compound, symmetry, system, method, atomic volume [Å^3/atom], expt.
orthorhombic ordered Sn0.2Si0.8C, Imm2, -, PBEsol, 11, -
tetragonal KScTe2, P-421m, -, AM05, 33, -
CaSnF6, P312, -, r2SCAN, 15, -
Na3TlI4, Cmmm, -, r2SCAN+D3(BJ), 35, -
Cu3Al3SeS5, P31m, -, B3LYP+SOC, 20, -
C54 titanium disilicide, -, ε_biax = -2.4% in the (001) plane, AM05, 13, unstrained TiSi2 (Fddd): volume 14.14 Å³/atom (diffraction)
orthorhombic calcium dioxide, Pna21, ε_biax = -3% in the (001) plane, PBEsol, 12, -
tetragonal Mo2V5, I4/mmm, pressurized to 10 GPa, HSE06, 13, -
chalcopyrite ZnGeAs2, I-42d, -, HSE06, 23, volume 22.40 Å³/atom (diffraction)
tetragonal Fr2H3Rb, I4/mmm, ε_biax = -2% in the (100) plane, PET-MAD-S 1.6 (machine-learned potential), 31, -
orthorhombic CuV5, Cmmm, -, HSE06, 13, -
tetragonal C2CsCu, P4/mmm, -, HSE06, 29, -
cubic CaMg3Te4, Pm-3m, -, vdW-DF3-opt2, 28, -
tetragonal CdLi2Se4Si, I-4, -, PBEsol, 24, -
trigonal As2In6N3P, P31m, pressurized to 6 GPa, PET-MAD-S 1.6 (machine-learned potential), 20, -
tetragonal As3Cu4Mg4P, I4mm, -, rMS-RPBEl, 16, -